Simulation summary

Ag3IBr2 [P-3m1] by DFT-r2SCAN => calculated lowest direct bandgap 1.370 eV
Ga2AlAs3 [Imm2], -1% biaxial strain in the (001) plane by PBE0@PBE => calculated lowest direct bandgap 2.390 eV
MoWO6 [P21/m], -3% uniaxial strain along [001] by rev-vdW-DF2 => calculated lowest direct bandgap 2.043 eV
Zr3Ge3N8 [R3], +2% biaxial strain in the (0001) plane, other dimensions held by HSE06@PBE => calculated lowest direct bandgap 3.244 eV
SrZrO3 (SZO) [Imma] by DFT-HSE06 => calculated lowest direct bandgap 5.254 eV
HfSi5N8 [I-4], on the lattice of GeSi5N8 by DFT-PBEsol => calculated lowest direct bandgap 3.613 eV
MgTiTa2O8 [P2] by DFT-PBEsol => calculated lowest direct bandgap 2.848 eV
Nb2LiNaO6 [R3], -3% uniaxial strain along [0001] by DFT-r2SCAN => calculated lowest direct bandgap 3.592 eV
AgCsO [I4/mmm], started as I4/mmm by HSE06@PBE => calculated lowest direct bandgap 2.955 eV
MoHfO5 [Pmn21] by HSE06@PBE => calculated lowest direct bandgap 2.422 eV
CdS [P63mc], on the lattice of CdSe by PBE+D4 => calculated lowest direct bandgap 0.872 eV; vs experimental value: unstrained CdS (P63mc): band gap 2.42 eV
W3MoO12 [I4mm], +1.5% biaxial strain in the (100) plane, other dimensions held by DFT-r2SCAN => calculated lowest direct bandgap 0.673 eV